Computed values

Compound, Space group, System, experimental value, Method, Remark, Result
rhombohedral C₃GePb₄, "R3m, No. 160", -, -, r2SCAN+rVV10, -, average volume per atom 21.4 Å3/atom
trigonal P₂SrZn₂, "P-3m1, No. 164", shear strain of +3% between the [11-20] and [0001] directions, "unstrained P2SrZn2 (P-3m1): smallest direct gap 1.89 eV (powder, diffuse reflectance)", HSE06@PBE, -, theoretical min. direct gap 1.747 eV
tetragonal BiNa₂SbSc, "P4/nmm, No. 129", at a pressure of 0.5 GPa, -, GGA-PBEsol, -, density of electronic states g(E) within roughly 0.2 eV on either side of the Fermi level 0.827 states/eV per atom
Sn3SiO8, C2/m, -, -, GGA-PBE, -, lowest optical-branch frequency at the BZ center (negative for an imaginary mode) 115.1 cm⁻¹
monoclinic NbO₄V, "P2₁, No. 4", moments aligned ferromagnetically, -, LDA, -, magnetization M 0.33 μB/atom
monoclinic C₅Nb₂Ta₃, "C2/m, No. 12", (001) plane strained biaxially by -2.4%, -, GGA-PBE, -, longest C–neighbour distance in the first coordination sphere 2.265 Å; lattice strain perpendicular to the (001) planes 1.391 %
rock-salt silver(I) bromide, -, -, "C44 7.3 GPa (single crystal, 298 K), Poisson's ratio 0.397 (NaCl type, polycrystal, Voigt average from single-crystal elastic constants), longitudinal speed of sound 3.06 km/s (low temperature, LA phonon velocity near zone centre), Debye temperature 140 K (calorimetric, fit at T near theta/2)", LDA, -, elastic stiffness constant C44 7.29 GPa; Poisson's ratio (Hill) 0.409; polycrystalline longitudinal elastic wave velocity vl 3.351 km s⁻¹; polycrystalline transverse sound velocity 1.315 km s⁻¹; ΘD (elastic) 158.8 K
monoclinic O₅SnW, "Cc, No. 9", under uniaxial strain of -2% in the [010] direction, -, GGA-PBEsol, doubtful, CBM effective mass 1.40 m₀
trigonal Cu₂GaO₄Sc, "P-3m1, No. 164", -, -, BLYP, -, theoretical min. direct gap 1.262 eV
rhombohedral CMoW, "R3m, No. 160", -, -, LDA, doubtful: it includes the strain energy of another functional's geometry, E_form -0.11 eV atom⁻¹
BCT-zinc(II) oxide, -, -, "ZnO (zincite, P63mc): bulk modulus 138.9 GPa (polycrystal, 298 K, isothermal, 99% dense, ultrasonic interferometry)", rev-vdW-DF2, -, bulk elastic modulus 125 GPa
orthorhombic O₁₀Sn₃Zr₂, "Cmmm, No. 65", -, -, AM05, -, CBM effective mass 0.39 m₀
monoclinic GaIn₂N₄Y, "Cm, No. 8", -, -, r²SCAN, -, reciprocal of the direction-averaged inverse hole effective mass 1.152 m₀
cubic Cu₄InSn, "F-43m, No. 216", at a pressure of 8 GPa, -, BLYP, doubtful, density of electronic states g(E) within roughly 0.2 eV on either side of the Fermi level 0.232 states/eV per atom
orthorhombic GeHfO₃, "Amm2, No. 38", -, -, GGA-PBE, -, theoretical density 7.030 g/cc; length of lattice vector a 4.034 Å
rock-salt titanium mononitride, "Fm-3m, No. 225", (001) plane strained biaxially by +3.6%, -, SevenNet-l3i5 (machine-learned potential), -, total energy per atom referenced to zero strain 39.27 meV per atom; average of the two in-plane principal stresses (tension taken as positive) 17.53 GPa
cubic O₆Pb₂RuZr, "Fm-3m, No. 225", -, -, GGA-PBEsol, -, density of electronic states g(E) within roughly 0.2 eV on either side of the Fermi level 0.304 states/eV per atom; electron spin polarization in an energy window around EF -73.41 %; maximum site-projected spin moment 1.361 μB
tetragonal CNbSiW, "P4/mmm, No. 123", -, -, MACE-MPA-0 (machine-learned potential), -, E_form 0.38 eV atom⁻¹
zinc-blende gallium(III) arsenide, -, under uniaxial strain of -1.5% in the [111] direction, unstrained GaAs (F-43m): band gap 1.35 eV (direct), HSE06@PBE, -, theoretical min. direct gap 0.812 eV
GaSe, -, "sheet, +1.5% biaxial strain in its plane", -, r²SCAN, -, lowest optical-branch frequency at the BZ center (negative for an imaginary mode) 57.29 cm⁻¹
rhombohedral LuAP, "R3c, No. 161", -, -, GGA-PBEsol, -, average volume per atom 10.1 Å3/atom
hexagonal gallium(II) sulfide, -, (0001) plane strained biaxially by +2%, -, PBE+D3(BJ), -, lowest optical-branch frequency at the BZ center (negative for an imaginary mode) 23.59 cm⁻¹
WMoO6, P4mm, -, -, PET-OMat-S (machine-learned potential), -, average volume per atom 14.3 Å3/atom
HfNbS4, -, "sheet, +1% biaxial strain in its plane", -, PET-OMAD-S (machine-learned potential), -, total energy per atom referenced to zero strain 1.937 meV per atom; mean normal membrane stress (tension positive) 0.886 N/m